According to SCAN+rVV10, LaPdSi₂ (Cmcm, no. 63) has a calculated energy gap of 0.00 eV.

According to HSE, a (010) slab of CdHg₂Se₃ (Cc, no. 9) (6.5 Å thin film) has a calculated energy gap of 1.63 eV.

According to HSEsol, MgSc₄AgZn₂ (R3̄m, no. 166) has a calculated energy gap of 0.00 eV.

According to r2SCAN+rVV10+SOC, a (100) slab of barite-type BaCrO₄ (13.5 Å thin film) has a calculated energy gap of 2.93 eV. When bulk BaCrO4 (Pnma) is measured, the band gap is 2.63 eV (powder, UV-visible diffuse reflectance).